Calculated properties

We ran mBEEF on a (100) slab of Al1 Ca1 Ga1 Zn2 [Imm2, orthorhombic] (d_slab = 12.2 Å) (remark: doubtful) and found that its density of states within about 0.2 eV of the Fermi energy is 0.400 states/eV per atom.

When Cu4 Y1 [I4/mmm, tetragonal] is calculated with r2SCAN meta-GGA, the length of lattice vector a is 5.815 Å, the c-axis lattice parameter is 4.500 Å, the mass density is 7.488 g cm⁻³, the average nearest-neighbor distance ⟨dNN⟩ is 2.407 Å and the shortest interatomic distance is 2.294 Å.

We ran HSE06 hybrid DFT on a V_{Ge} (q = 0) center (site 6 of 8) in Ge8 Mo2 Ru1 Ta1 [Pm, monoclinic] (24 atoms per supercell) and found that its density of states within about 0.4 eV of the Fermi energy is 0.302 states/eV per atom.

We ran PBEsol+SOC on a V_{Al} (q = 0) center (site 1 of 4) in Al2 In1 P3 [P3m1, trigonal] (48 atoms per supercell) and found that its maximum site-projected spin moment is 0.231 Bohr magnetons and its maximum absolute m_orb over all atomic sites is 0.001 Bohr magnetons.

When Hf1 N8 Sc6 Ti3 [Cm, monoclinic] is calculated with r2SCAN meta-GGA, the mass density is 5.360 g cm⁻³, the average nearest-neighbor distance ⟨dNN⟩ is 2.179 Å, the length of lattice vector a is 25.82 Å, the lattice constant b is 3.128 Å, the c-axis lattice parameter is 5.414 Å and the conventional unit cell angle β is 94.00 deg.

We ran r²SCAN+D3(BJ)-ATM+SOC on Au2 Cu1 Ga1 Sc4 [R-3m, rhombohedral] and found that its density of states within about 0.4 eV of the Fermi energy is 0.662 states/eV per atom.

When a neutral Al-on-Ag antisite in AgCu2Al2 [P4/mbm] (40-atom cell) is calculated with HISS, the density of states within about 0.4 eV of the Fermi energy is 0.219 states/eV per atom.

We ran r2SCAN meta-GGA on a Pb_{As} center (5-fold site) in Ag4 As3 Ba2 Sb1 [C222, orthorhombic] (1 in every 9 substituted) (remark: doubtful: it includes the strain energy of another functional's geometry) and found that its substitutional energy is 1.16 eV.

When Pt1 Ru2 Ti3 [P4/mmm, tetragonal] is calculated with PET-OMat-S (machine-learned potential), the volume is 15.0 Å^3/atom.

We ran r2SCAN meta-GGA on Pb substituting for Ge in kesterite Cu2ZnGeS4 [I-4] (1 in 4) and found that its length of lattice vector a is 5.349 Å, its c-axis lattice parameter is 10.65 Å, its avg. dopant–NN distance (4 neighbors) is 2.535 Å and its volume change per atom is 2.773 %.

When Ga1 P1 Sb1 Sr2 [P2_1/m, monoclinic] is calculated with r²SCAN+SOC (remark: doubtful: it includes the strain energy of another functional's geometry), the formation energy from the elements is -0.98 eV per atom.

When a (0001)-oriented slab of Co2 Si3 (approximately 9 Å thick, with Al on the outermost Si sites) is calculated with HSE06 hybrid DFT, the density of states within about 0.2 eV of the Fermi energy is 0.194 states/eV per atom.

When SrPd4Si4 [I4/m] is calculated with r²SCAN+rVV10, the density of states within about 0.2 eV of the Fermi energy is 0.201 states/eV per atom.

When a V_{O} (q = 0) center in Ag1 N1 O3 [R-3c, rhombohedral] (30-atom cell, μi = μi(pure element)) is calculated with DFT (PBEsol), the E_f is 1.18 eV.

When a neutral Ag vacancy in ScPd9Ag2 [P4/mmm] (24-atom cell) is calculated with r2SCAN meta-GGA, the density of states within about 0.4 eV of the Fermi energy is 0.833 states/eV per atom.

We ran DFT (PBEsol) on a (100) slab of Fe2 Mn1 Ni3 [C2/m, monoclinic] (d_slab = 3.7 Å) and found that its magnetic moment per atom is 1.74 Bohr magnetons per atom.

When Cu1 O3 Si1 [Pmma, orthorhombic] is calculated with r²SCAN+D3(BJ) (remark: not the ground state), the calculated bandgap energy is 1.32 eV. In experiments on Cu1 O3 Si1 (dehydrated dioptase, R-3), the band gap is 3.52 eV (powder, 300 K, UV-VIS reflectance).

When a Pt_{Bi} center in rhombohedral perovskite BiAlO3 (1 in every 8 substituted) is calculated with HISS, the calculated largest Eg near the Fermi energy is 3.494 eV, the calculated HOMO-LUMO gap is 3.494 eV, the total magnetic moment per cell is 1 Bohr magnetons and the maximum site-projected spin moment is 0.537 Bohr magnetons.

When a (11-20) slab of Au1 H2 Li1 [R-3m, rhombohedral] (d_slab = 14.1 Å) is calculated with optB86b-vdW, the E_vac − E_VBM is 5.03 eV.

We ran r2SCAN meta-GGA on Lu substituting for Nb in ferroelectric LiNbO3 [R3c] (1 in 8) and found that its length of lattice vector a is 5.185 Å, its c-axis lattice parameter is 14.08 Å, its avg. dopant–NN distance (6 neighbors) is 2.176 Å and its volume change per atom is 2.516 %.

When a Pt_{Ni} center (site 3 of 3) in Co1 Ni4 O8 [C2/m, monoclinic] (1 in every 8 substituted) is calculated with r2SCAN meta-GGA (remark: doubtful: two programs disagree under PBEsol), the density of states within about 0.4 eV of the Fermi energy is 0.319 states/eV per atom, the spin polarization around the Fermi energy is 54.36 %, the total magnetic moment per cell is 6.001 Bohr magnetons and the maximum site-projected spin moment is 1.491 Bohr magnetons.

When the (110) surface of Cs5AuBr4 [I4/mmm] (14.4 Å film) is calculated with AM05, the E_vac − E_CBM is 1.23 eV.

We ran PET-MAD-S 1.6 (machine-learned potential) on Zr2TaGe6 [C222] and found that its shear modulus (VRH average) is 78.19 GPa, its E_VRH is 191.0 GPa, its maximum zone-centre phonon frequency ω_max of the modelled cell is 253.4 1/cm, its mixing energy relative to ZrGe2 and TaGe2 in the P6222 structure is 1.004 meV/atom, its νH is 0.221 and its longitudinal sound velocity vl (polycrystalline) is 5.085 km/s.

We ran r2SCAN meta-GGA on a V_{Se} (q = 0) center in Bi1 Pd1 Se1 [P3m1, trigonal] (27-atom cell, μi = μi(pure element)) and found that its E_f is 1.44 eV.

We ran r²SCAN+SOC on Al2 Ga3 P4 Sb1 [Cm, monoclinic] (remark: doubtful: it includes the strain energy of another functional's geometry) and found that its formation energy from the elements is -0.51 eV per atom.

When Ag1 Ca2 [Pnma, orthorhombic] is calculated with MVS, the density of states within about 0.4 eV of the Fermi energy is 0.726 states/eV per atom.

We ran MACE-MPA-0 (machine-learned potential) on Sn1 Zr2 [P4/nmm, tetragonal] and found that its frequency of the lowest Γ-point optical mode (negative values denote imaginary frequencies) is 59.70 1/cm.

When a Se_{Te} center in O5 Pd1 Te2 [C2/c, monoclinic] (1 in every 8 substituted) is calculated with MS2 (remark: doubtful: it includes the strain energy of another functional's geometry), the substitutional energy is 0.83 eV.

We ran HISS on S2 Se2 V5 [C2/m, monoclinic] and found that its density of states within about 0.4 eV of the Fermi energy is 0.391 states/eV per atom.

We ran SCAN+rVV10 on a neutral Sr-on-Pt antisite (4-fold site) in Sr2Pt4Si3 [C2] (36-atom cell, from the pure elements) (remark: doubtful: it includes the strain energy of another functional's geometry) and found that its E_f is 2.12 eV.

We ran DFT (PBEsol) on a V_{Mn} (q = 0) center (site 2 of 3) in Co3 Mn5 [Cmmm, orthorhombic] (32 atoms per supercell) (remark: doubtful: the cells may be in different spin or electronic states, so their differences needn't come from the stated change) and found that its density of states within about 0.4 eV of the Fermi energy is 1.067 states/eV per atom, its spin polarization around the Fermi energy is -3.62 %, its total magnetic moment per cell is 1.529 Bohr magnetons and its maximum site-projected spin moment is 2.086 Bohr magnetons.

We ran PBEsol+SOC on a (10-10) slab of hexagonal Laves phase Be2Re (d_slab = 3.8 Å) and found that its density of states within about 0.2 eV of the Fermi energy is 0.565 states/eV per atom.